Simulation summary

Calculations on Ca7Pd3O12(11-1) in C2 with r2SCAN meta-GGA yield a γ_surf of 0.96 J m⁻².
With r2SCAN+U, we obtain for ferberite (iron(II) tungstate) a maximum local magnetic moment of 3.45 Bohr magnetons, a saturation magnetisation μ_0M_s of 0.00 T and a magnetic energy difference ΔE = E_other − EFM (lowest-energy other order) of -5 meV per magnetic atom. In the lab, it shows an ordered moment of 4.75 μB (for Fe, at 30 K, by neutron diffraction, on a powder).
Calculations on Ga4SnSb2Te in I-42m with strained cells' stresses (r2SCAN+rVV10) yield a longitudinal elastic constant supplied to AMSET of 92 GPa.
With r2SCAN+U, we obtain for Ni4Ta2O9 in P-3c1 a volume per atom of 10.6 A^3/atom.
With isotropic Eliashberg theory in r2SCAN, we obtain for Li2Nb5Pd in P4/nmm (spin-orbit: if heavy) an isotropic Eliashberg Tc (r2SCAN, SOC-corrected where applicable) of 8.9 K.
Calculations on IrPt3Cu2Au2As in Amm2 with r2SCAN+rVV10 yield a volume per atom of 15.1 A^3/atom.
With phonons at Γ and the response to a field (r2SCAN), we obtain for ZnInGaSnO6 in R3 (temperature: 300, bands: hse06, carriers: electrons, doping: 19) a total (electronic + ionic) dielectric constant passed to AMSET of 14.4 and an effective polar optical phonon energy ħω_po of 66 meV.
With HSE06 hybrid DFT, we obtain for Ca3Al2N4 in C2/c a volume per atom of 13.2 A^3/atom. In the lab, Ca3Al2N4 (C2/c) shows a volume of 13.42 Å³/atom (293 K, diffraction).